DFT results

Ti$_{3}$GeO$_{8}$ (P2/m, monoclinic)
functional: SCAN
computed energy band gap: 1.96 eV

rhombohedral Al4C3 (R-3m), +3% biaxial strain in the (0001) plane, other dimensions held
functional: DFT-r2SCAN
computed energy band gap: 1.65 eV
observed: unstrained Al4C3 (R-3m): band gap 2.3 eV (single crystal, optical absorption)

WMoSe4 (P-6m2), +1.5% biaxial strain in the (0001) plane, other dimensions held
functional: GW (G0W0 from PBEsol)
computed energy band gap: 1.16 eV
observed: Mo0.5W0.5Se2 (monolayer, P63/mmc): optical gap 1.57 eV (monolayer, 300 K, photoluminescence)

orthorhombic NbW₂ReSe₈ (Pmm2)
functional: HSEsol
computed energy band gap: 1.18 eV

TaVTe$_{8}$ (P422, tetragonal), +1.2% biaxial strain in the (110) plane
functional: DFT-PBE
computed energy band gap: 0.00 eV

AuCu$_{2}$Ti (F$\bar{4}$3m, cubic)
functional: rVV10
computed energy band gap: 0.00 eV

cadmium dichloride (Fm$\bar{3}$m, cubic)
functional: GW (G0W0 from PBE)
computed energy band gap: 3.01 eV
observed: CdCl2 (R-3m): band gap 6.4 eV (single crystal, near-normal-incidence reflectance)

zinc-blende GaSb (F-43m), at 3 GPa
functional: GW (G0W0 from PBE)
computed energy band gap: 1.00 eV
observed: GaSb (cubic, F-43m) at ambient pressure: band gap 0.7 eV (300 K)